gallium indium arsenide (GaInAs2) (space group I-42d, #122); r2SCAN; elastic stiffness c33: 97.57 GPa; elastic stiffness c44: 47.98 GPa; Poisson's ratio (Voigt–Reuss–Hill average): 0.263; empirically predicted hardness HV: 5.588 GPa; speed of sound (longitudinal, polycrystalline): 4.595 km/s; polycrystalline shear wave velocity: 2.607 km/s
Ti4Al2CN (space group P-3m1, #164); SevenNet-0 (machine-learned potential); ΔHf: -1.00 eV per atom
3C-SiC (space group F-43m); PBE0; computed band-gap energy: 2.99 eV [observed: band gap = 2.2 eV (β (cubic, diamond-type))]
tin silicide (SnSi3) (space group P3m1, #156), (0001) plane strained biaxially by -1.6%; r2SCAN; strain component in the direction normal to (0001): 0.535 %
sodium indium selenide (NaInSe2) (space group R-3m, #166), (0001) plane strained biaxially by -2.4%; PBEsol; elastic stiffness c33: 71.29 GPa; elastic stiffness c44: 23.96 GPa; total energy per atom referenced to zero strain: 10.05 meV/atom; half-trace of the in-plane stress tensor (compression negative): -2.706 GPa; Poisson's ratio (Voigt–Reuss–Hill average): 0.263; speed of sound (longitudinal, polycrystalline): 4.027 km/s
YTaS4 (space group P2/c); PBEsol (remark: doubtful); ε∞ (isotropic average): 10.70; direction-averaged n(0): 3.271
Zr2Ag intermetallic (space group I4/mmm, #139); r2SCAN; electrical resistivity at 300 K: 25.3 μΩ-cm
rutile-type SiO2; B3LYP; computed direct band gap: 7.960 eV [observed: optical gap = 8.75 eV (single crystal, 290 K, optical absorption threshold)]
titanium tungsten nitride (TiWN2) (space group P-6m2, #187); r2SCAN (remark: doubtful); electrical resistivity at 300 K: 30.9 μΩ-cm
TiMoN (space group I41md); PBEsol; electrical resistivity at 300 K: 95.3 μΩ-cm
AlB2-type NbB2, under uniaxial strain of +2% in the [11-20] direction, other dimensions fixed; LDA; density of states N(E) averaged over approximately EF ± 0.2 eV: 0.340 states/eV per atom; average vF: 8.062 10⁵ m/s
osmium sulfide (OsS2) (space group P42/mnm, #136); LDA; density of states N(E) averaged over approximately EF ± 0.2 eV: 0.278 states/eV per atom